DFT results

Ag4CuIn3 [P2/m] by v2-sregTM -> calculated VBM–CBM gap 0.00 eV
Na2IrF6 [P-31m], at 2.5 gigapascals by r²SCAN -> calculated VBM–CBM gap 0.43 eV
RbCuScF6 [P312], on the lattice of RbCuAlF6 by rev-vdW-DF2 -> calculated VBM–CBM gap 0.00 eV
orthorhombic BaSi2 [Pnma], under biaxial strain of +3.6% in the (100) plane by evGW@r²SCAN -> calculated VBM–CBM gap 1.56 eV; vs lab value: unstrained BaSi2 (orthorhombic, BaSi2 type, Pnma): band gap 1.3 eV (300 K, indirect; one of two listed values)
21R-SiC [R3m], at 8 GPa by r²SCAN -> calculated VBM–CBM gap 2.22 eV; vs lab value: SiC (21-layer polytype, R3m) at ambient pressure: band gap 2.85 eV (optical)
CaNiN [P4/mmm] by WC -> calculated VBM–CBM gap 0.00 eV
SbSeBr [P63mc], on the lattice of SbSeCl by HSE06+D3 -> calculated VBM–CBM gap 1.34 eV; vs lab value: unstrained SbSeBr (SbSI type, Pnma): band gap 1.84 eV
FrLiHgS2 [I-4m2] by r²SCAN0 -> calculated VBM–CBM gap 2.93 eV
IrCoNi2Si8 [R-3m], at 6 gigapascals by HISS -> calculated VBM–CBM gap 0.00 eV
Sn2H2Cl4 [P21/c], at 2 GPa by DD-RSH-CAM -> calculated VBM–CBM gap 5.33 eV
C6H14N4O6 [P21/c], under biaxial strain of +3% in the (100) plane by r²SCANh -> calculated VBM–CBM gap 4.40 eV
Hf4PtSe6Te4 [P3m1] by r²SCAN -> calculated VBM–CBM gap 0.00 eV
Pb4CdTe5 [C2/m] by r²SCAN -> calculated VBM–CBM gap 0.56 eV
ScS [P63/mmc] by r²SCAN+rVV10 -> calculated VBM–CBM gap 0.00 eV; vs lab value: ScS (Fm-3m): band gap 0 eV (metallic, no gap)
C2N2Se [Pbca], at the lattice parameters of C2N2S by LDA -> calculated VBM–CBM gap 3.19 eV
InGa2Al3As6 [P3m1] by HSE06 -> calculated VBM–CBM gap 1.39 eV